crystal & symmetry & case & theory & remark & electron affinity [eV] & experiment \\
\hline
(1 0 0)-oriented InGa₄As₅ surface & Imm2 & t_film = 6.2 Å & WC & - & 4.55 & - \\
(1 0 0)-oriented Cd₃SeS₂ surface & Imm2 & t_film = 4.2 Å & HSE06@PBE & - & 3.59 & - \\
Ga₆TeSe₃S₂ & Cm & sheet, 3-layer slab & PBE+D3(BJ) & doubtful & 4.60 & - \\
(1 0 0)-oriented InGa₂Sb₃ surface & Imm2 & t_film = 6.6 Å & DFT (PBE) & - & 4.35 & - \\
(101̄0)-oriented wurtzite AlP surface & - & t_film = 6.7 Å & DFT (r2SCAN) & - & 3.80 & - \\
(0 0 1)-oriented beta-RuP₄ surface & P1̄ & t_film = 18.6 Å & DFT (PBE) & - & 4.63 & - \\
CsI & Fm-3m & (110) surface, 16.7 Å film & DFT (PBE) & - & 1.69 & CsI (Pm-3m): electron affinity = 0.1 eV \\
LiAgF2 & P63/mmc & (11-20) surface, 7.3 Å film & PBE+D4 & - & 4.43 & - \\
(0 1 0)-oriented Ge₂BiSbTe₅ surface & Cm & t_film = 9.1 Å & DFT (r2SCAN) & doubtful: the cell's symmetry or starting geometry may have kept it from a lower structure & 4.48 & - \\
rock-salt CsCl & Fm-3m & (001) surface, 6.9 Å film & PBEsol+D3(BJ) & - & 1.01 & - \\
(1 1 0)-oriented cubic GaP surface & - & t_film = 7.7 Å & PBE+D4 & - & 4.16 & electron affinity = 3.74 eV ((110) face, photoemission ionisation energy less the band gap) \\
SnGeS₄ & P2/m & sheet, 1 monolayer & PBE+D3(BJ) & - & 5.52 & - \\
(1 1 0)-oriented CSi₂ surface & Imma & t_film = 6.4 Å & DFT (PBE) & - & 4.86 & - \\
(112̄0)-oriented SrAl₂Si₂ surface & P3̄m1 & t_film = 4.2 Å & DFT (PBE) & - & 3.34 & - \\
(0001)-oriented beta-Si₃N₄ surface & P6₃/m & t_film = 7.3 Å & PBE0@PBE & - & 2.98 & Si3N4 (amorphous): electron affinity = 2.1 eV \\
r-BN & R3m & sheet, 1 layer & DFT (r2SCAN) & - & 0.81 & BN (cubic, F-43m): electron affinity = -0.3 eV \\
Hg3SeTe2 & I-4m2 & (100) surface, 9.0 Å film & DFT (PBEsol) & - & 4.50 & - \\
Hf2TiS6 & C2/m & sheet, 2 layers & PBE+D3(BJ) & - & 5.61 & - \\
Li3As & P6/mmm & (11-20) surface, 11.3 Å film & PBE+D3(BJ) & - & 2.97 & - \\
(0 1 0)-oriented SnS surface & Pnma & t_film = 6.0 Å & DFT (PBE) & - & 4.06 & SnS (Pnma): electron affinity = 3.65 eV (single crystal, 300 K, XPS and IPES) \\
(1 0 0)-oriented ScSnSe₂I surface & I4̄m2 & t_film = 9.0 Å & BLYP & - & 3.95 & - \\
(112̄0)-oriented In₃PAsSb surface & P3m1 & t_film = 4.3 Å & MS2 & - & 3.62 & - \\
InGaTeSe & - & sheet & DFT (PBEsol) & doubtful & 4.26 & - \\
(101̄1)-oriented rhombohedral Al₄C₃ surface & R3̄m & t_film = 14.4 Å & hybrid DFT (HSE06) & - & 2.57 & - \\
(101̄0)-oriented cinnabar CdTe surface & P3₁21 & t_film = 17.0 Å & DFT (PBEsol) & - & 4.11 & CdTe (F-43m): electron affinity = 4.4 eV (approximate value) \\
HfZrN₂Cl₂ & R3m & sheet, 3-layer slab & optB88-vdW & doubtful & 4.85 & - \\
(1 1 0)-oriented Na₂BrCl surface & P4/mmm & t_film = 14.4 Å & r2SCAN+D3(BJ) & - & 1.39 & - \\
YInN2 & I41/amd & (001) surface, 9.4 Å film & r2SCAN+rVV10 & - & 3.81 & - \\
(112̄0)-oriented alpha-GeTe surface & - & t_film = 12.7 Å & PBE0@PBE & - & 3.70 & GeTe (R3m): electron affinity = 4.2 eV (2e+20 carriers per cm³, from Al-Al2O3-GeTe junction, tunnelling) \\
(112̄0)-oriented NaLuS₂ surface & R3̄m & t_film = 7.6 Å & PBE+D3 & - & 2.42 & - \\
(112̄0)-oriented wurtzite InP surface & - & t_film = 6.3 Å & DFT (PBE) & - & 4.17 & InP (zincblende, F-43m): electron affinity = 4.38 eV \\
(0 1 0)-oriented In₃GaSb₄ surface & Cm & t_film = 11.6 Å & DFT (LDA) & - & 4.28 & - \\